First-principles data

| compound | symmetry | system | theory | volume in PBE+MBD [Å³ per atom] | lattice energy in PBE+MBD [kJ/mol] | experiment |
|---|---|---|---|---|---|---|
| triclinic H₂SiO | P-1 | scheme: MBD, parts: molecules | PBE+MBD | 12.30 | 79.9 | - |
| tetragonal boron trifluoride (BF₃) | P4₁2₁2 | scheme: MBD, parts: molecules | PBE+MBD | 14.86 | 24.6 | BF3 (P-1): volume = 14.54 Å³/atom (diffraction) |